First-principles data

DFT-PBEsol run on NiCuGe2 [Pnnm] finished: atomic volume = 14.3 Å³/atom
BLYP+D3(BJ) run on ordered GaSe0.75S0.25 [R3m], (0001)-plane biaxial strain: -0.8% finished: atomic volume = 23.6 Å³/atom
r²SCAN+D3(BJ) run on ordered In0.75Al0.25Sb [Pmm2] finished: atomic volume = 33.0 Å³/atom
MACE-MPA-0 (machine-learned potential) run on Ga2S3 (gallium sesquisulfide) [R-3c] finished: atomic volume = 18.8 Å³/atom; vs observed: Ga2S3 (Cc): volume = 21.34 Å³/atom (294 K, diffraction)
DFT-PBE run on CoAuC2Se2 [Pc], (001)-plane biaxial strain: -1.5% finished: atomic volume = 13.4 Å³/atom
PET-OMat-S (machine-learned potential) run on TaNb4N5 [Amm2] finished: atomic volume = 11.1 Å³/atom
DFT-PBEsol run on WSiC2 [I-42d] finished: atomic volume = 11.6 Å³/atom
DFT-PBEsol run on ThTi2O6 (thorium titanate) [C2/c], -0.5% [010] uniaxial strain finished: atomic volume = 11.9 Å³/atom; vs observed: unstrained ThTi2O6 (C2/c): volume = 12.11 Å³/atom (diffraction)
SevenNet-l3i5+D3(BJ) (machine-learned potential) run on SnGeSi2O8 [Cmm2], -3% [100] uniaxial strain finished: atomic volume = 9.1 Å³/atom
PET-MAD-S 1.6+D3(BJ) (machine-learned potential) run on ordered In0.5Ga0.5Te [Pm] finished: atomic volume = 32.7 Å³/atom
SevenNet-l3i5 (machine-learned potential) run on Fe2Ni3Ag3 [P4mm] finished: atomic volume = 13.9 Å³/atom
DFT (LDA) run on SnMoS4 [P-6m2], (0001)-plane biaxial strain: -2% finished: atomic volume = 18.2 Å³/atom
DFT-PBEsol run on FeMn [P4/mmm] (remark: doubtful) finished: atomic volume = 10.1 Å³/atom
WC run on YNi2Ge2 [I4/mmm] finished: atomic volume = 15.7 Å³/atom
DFT-PBE run on Ni2Ti2N3F3 [R3], (0001)-plane biaxial strain: -2% finished: atomic volume = 11.2 Å³/atom
MACE-MPA-0 (machine-learned potential) run on RbFe2S3 [Cmcm], +0.8% [100] uniaxial strain finished: atomic volume = 22.2 Å³/atom; vs observed: unstrained RbFe2S3 (Cmcm): volume = 23.52 Å³/atom (diffraction)
DFT-PBEsol run on BaSnO2S [P4/mmm] finished: atomic volume = 17.8 Å³/atom
PBE+D3(BJ) run on SnS2 (tin(IV) sulfide) [P42/mnm] finished: atomic volume = 23.3 Å³/atom
PW91 run on ordered Ga0.5Al0.5Sb [P-4m2] finished: atomic volume = 29.9 Å³/atom
DFT-PBE run on ordered W0.5Mo1.5N [Cm], (001)-plane biaxial strain: -4.5% finished: atomic volume = 11.8 Å³/atom
DFT (LDA) run on rocksalt hafnium mononitride [Fm-3m] finished: atomic volume = 11.1 Å³/atom; vs observed: volume = 11.53 Å³/atom (diffraction)
DFT-PBEsol run on perovskite cesium cadmium fluoride finished: atomic volume = 17.9 Å³/atom
GFN1-xTB (tight binding) run on TaWMo2Se8 [P3m1], (0001)-plane biaxial strain: +2% finished: atomic volume = 20.0 Å³/atom
PET-OMat-S (machine-learned potential) run on Zn3InAlO6 [R3m] finished: atomic volume = 11.9 Å³/atom